{"formula": "In3NiPd", "sg": "P3m1", "case": "+0.75% uniaxial strain along [0001]", "xc": "DFT-PBEsol", "remark": "doubtful", "E_strain [meV per atom]": 0.501}
{"formula": "Au2SrO4", "sg": "I4_1/a", "observed": "volume 13.88 Å³/atom (diffraction)", "xc": "DFT (LDA)", "volume [Å3/atom]": 13}
{"formula": "SnPbSTe", "sg": "R3m", "case": "+1.2% biaxial strain in the (11-20) plane", "xc": "DFT-PBE", "ε⊥ (normal to the (11-20) plane) [%]": -0.860}
{"formula": "Ta2O5", "sg": "Pbam", "observed": "Ta2O5 (phase not stated): band gap 4.0 eV (approximate)", "xc": "PBE0", "calculated band gap [eV]": 5.2}